First-principles data

[WC] monoclinic Cs2Rb2RhO4 (#8): maximum local spin moment = 1.415 μ_B
[r2SCAN] tetragonal Fe5Co3Pd2(101) slab (#123), 8.1 Å slab (remark: doubtful: the result may have an error that comes from the set-up or the analysis): maximum local spin moment = 3.396 μ_B
[r2SCAN+rVV10] orthorhombic Rb2MnSe2 (#72) (remark: not the ground state): maximum local spin moment = 4.461 μ_B
[HSE06] Ca2CuFeO3S (P4/nmm): maximum local spin moment = 4.026 μ_B; vs observed: Ca2CuFeO3S (P-42m): ordered moment 3.78 μB (for Fe, 8 K, neutron powder diffraction)
[mBEEF] rhombohedral Sc6IrO12 (#148): maximum local spin moment = 1.572 μ_B
[PBEsol] rhombohedral Sr2La2CoTe2O12 (#148) (remark: doubtful: two programs disagree under PBEsol): maximum local spin moment = 2.495 μ_B
[B3PW91] orthorhombic KRbMnF5 (#47): maximum local spin moment = 3.745 μ_B
[PBEsol] cubic Cs2NpBr6(111) slab (#225), 19.0 Å slab: maximum local spin moment = 2.963 μ_B
[r2SCAN] monoclinic MnCO3 (manganous carbonate) (#13) (remark: not the ground state): maximum local spin moment = 4.419 μ_B; vs observed: MnCO3 (calcite, R-3c): ordered moment 5 μB (for Mn)
[Hartree-Fock] layered LiRhO2 (R-3m), neutral Rh vacancy, 28-atom cell (remark: doubtful: the run may have ended in a false, metastable or unconverged electronic or spin state): maximum local spin moment = 0.511 μ_B
[r2SCAN+rVV10] tetragonal Cs2MnF2Cl4(100) slab (#139), 3.4 Å slab: maximum local spin moment = 2.662 μ_B
[vdW-DF2] monoclinic Ti2IrO5(001) slab (#12), 9.7 Å slab: maximum local spin moment = 0.725 μ_B
[PBEsol] orthorhombic Si2N2O (disilicon dinitride oxide) (#36), Nb_Si, sublattice concentration 1/16 (remark: doubtful: two programs disagree under PBEsol): maximum local spin moment = 0.447 μ_B
[DD-RSH-CAM] monoclinic SrCaNi4F12 (#12): maximum local spin moment = 1.865 μ_B, optical transition energy (median) = 24.43 eV
[r2SCAN] Li3NbO4 (I-43m), Mo substituting for Nb, 1 in 4 (remark: doubtful): maximum local spin moment = 0.567 μ_B
[r2SCAN] orthorhombic Cs2IrOCl5(001) slab (#63), 17.3 Å slab: maximum local spin moment = 0.842 μ_B
[r2SCAN] SrMnF6 (R-3m), (11-20) surface, 7.1 Å film: maximum local spin moment = 2.542 μ_B
[rVV10] CrSeI (Pmmn), sheet, 3 layers: maximum local spin moment = 2.950 μ_B
[LDA] orthorhombic MgVO3(010) slab (#63), 15.2 Å slab: maximum local spin moment = 1.130 μ_B
[HSE06] monoclinic Mg5VO6 (#12): maximum local spin moment = 2.631 μ_B
[r2SCAN] Ga5AlP3As3 (P3m1), neutral As vacancy (site 1 of 3), 36-atom cell: maximum local spin moment = 0.112 μ_B
[r2SCAN] tetragonal H6AsNO4 (#122), W_As, sublattice concentration 1/4 (remark: doubtful: the cell's symmetry or starting geometry may have kept it from a lower structure): maximum local spin moment = 0.160 μ_B
[r2SCAN+D3(BJ)] tetragonal Cs2IrFCl5(100) slab (#107), 7.1 Å slab: maximum local spin moment = 0.540 μ_B
[WC] Cu2V2O7 (Fdd2), (010) surface, 10.2 Å film (remark: not the ground state): maximum local spin moment = 0.499 μ_B